Computed values

rev-vdW-DF2 gives rhombohedral K2Sn2O3 [R-3m] a ρ of 4.04 g cm⁻³ and a decomposition energy (negative if stable) of 14 meV atom⁻¹. Measurements on it find a density of 3.98 g/cm³ (rhombohedral).

r²SCAN predicts that CrCoAs [P-62m] has a V/N of 13.3 Å^3/atom.

the study of a defect (r2SCAN, against HSE06's band edges) gives an In dopant on a P site (In_{P}) in β-cadmium diphosphide [P4₃2₁2] a defect formation energy (DFE) with E_F at the center of the band gap, under defect-favoring growth conditions of 1.85 eV and a defect formation energy at mid-gap on the lowest-energy site under the most favorable growth conditions of 1.85 eV.

PBEsol gives chromium cobalt boride (Cr₉CoB₆) [I4/m] a K_0 of 317 GPa.

PBE0 gives fergusonite LaNbO4 [C2/c] a calculated minimum direct band gap of 6.27 eV, a ρ of 5.88 g cm⁻³ and a decomposition energy (negative if stable) of -85 meV atom⁻¹. As measured, LaNbO4 (C2/c) has a band gap of 4.35 eV (monoclinic fergusonite, powder, UV-vis diffuse reflectance) and a density of 5.906 g/cm³ (monoclinic, powder, X-ray density, XRD unit cell).

r2SCAN+rVV10, against HSE06's band edges predicts that a C dopant on a N site (C_{N}) in sulfuryl azide fluoride [Cc] has a donor ionization energy of 5.14 eV, an acceptor CTL w.r.t. VBM of 2.97 eV, a depth of the deepest CTL from the closest band edge of 2.97 eV, a defect luminescence band maximum of 2.38 eV and a classical barrier for nonradiative carrier capture of 1.94 eV.

r2SCANh gives TlAg₁₆Ga₇Al₈S₃₂ [I4̄] a ρ of 4.40 g cm⁻³ and a decomposition energy (negative if stable) of 4 meV atom⁻¹.

r²SCAN gives a (102̄)-oriented surface of barium tungsten nitride (BaWN₃) [P2₁/c] an ionization potential of 3.32 eV.

r²SCAN gives a (110)-oriented surface of Nb₃W₅ intermetallic [Im3̄m] (remark: on the NbW3 side of (110), nearest to W) a ΔE‡_diss from H₂(g) (r²SCAN) of 0.032 eV.

r²SCAN predicts that AcHf4N6 [Cmcm] has a K_0 of 216 GPa.

r²SCAN gives barium titanium oxide (Ba₃Ti₂O₆) [I4/mmm] a calculated bandgap of 0.00 eV.

r²SCAN gives the (100) surface of MgGa2SiN4 [Pmn21] (remark: from the mean of two faces 1.0 eV apart) a semilocal IP of 6.17 eV and an electron affinity (semilocal DFT) of 2.58 eV.

the study of doping limits (r2SCAN, against HSE06's band edges) predicts that SmGeO [R3̄m] has a CBM energy minus n-type Fermi-level pinning energy of 0.32 eV and a lowest Fermi level attainable by p-type doping, referenced to the VBM of -1.06 eV.

r²SCAN predicts that In₄GeSb₂Te [I4̄2m] has an E_f of -0.25 eV/atom.

the study of doping limits (r2SCAN, against HSE06's band edges) predicts that Sr₄LaO(BO₃)₃ [Cm] has a CBM energy minus n-type Fermi-level pinning energy of 1.14 eV and a lowest Fermi level attainable by p-type doping, referenced to the VBM of 1.95 eV.

r2SCAN+rVV10 predicts that silver zinc gallium telluride (AgZnGaTe₃) [Cc] has a V/N of 29.5 Å^3/atom.

r²SCAN gives bismuth titanium oxide (BiTi₂O₆) [P3̄1m] a K_0 of 171 GPa.

r²SCAN predicts that a (101̄4)-oriented surface of Ti₂Rh₃Cu intermetallic [P3̄m1] has a surface energy γ of 2.23 J m-2.

a search for surface states (r2SCAN) gives MgGa₂GeN₄ [I4̄2m] a calculated in-gap extent of unoccupied surface states below the bulk CBM of 0.18 eV, a calculated extension of filled surface states into the gap from the valence band edge of 0.35 eV and a calculated total in-gap energy width of surface states of 0.53 eV.

PBE0 predicts that barium strontium manganese oxide (Ba₈Sr₂₃MnO₃₂) [Pmmm] has a V/N of 18.1 Å^3/atom.

r²SCAN predicts that KZr12Te16 [P-1] has a V/N of 29.5 Å^3/atom.

r²SCAN predicts that titanium chromium boride (Ti₂CrB₂) [P4/mbm] has an E_f of -0.67 eV/atom.

HSE06 predicts that PbSeO4 [P21/c] has a calculated minimum direct band gap of 5.07 eV and a calculated band gap in the presence of spin-orbit coupling of 4.71 eV. Experiment gives it a band gap of 4.3 eV (powder, diffuse reflectance).

PBEsol gives tetragonal Nb₄N₃ an E_f of -1.17 eV/atom.